Calculated properties

| compound | symmetry | method | formation energy per atom [eV per atom] | observed |
|---|---|---|---|---|
| RuSe2 | Pa-3 | r2SCANh | -0.61 | formation enthalpy -170.55 kJ/mol |
| Zr5Sn3S | P63/mcm | r²SCAN | -0.98 | - |
| La3NiZn3 | Imm2 | r²SCAN | -0.32 | - |
| LuMn2Si2 | I4/mmm | r²SCAN | -0.61 | - |
| KInSe2 | I4/mcm | r2SCAN+rVV10 | -1.11 | - |
| SrIBr2 | C2/m | r2SCAN+rVV10 | -1.75 | - |
| zinc-blende GaSb | F-43m | r²SCAN | -0.23 | formation enthalpy -41.9 kJ/mol, or -0.217 eV per atom |
| MnZrO3 | R3c | r2SCAN+U | -3.06 | - |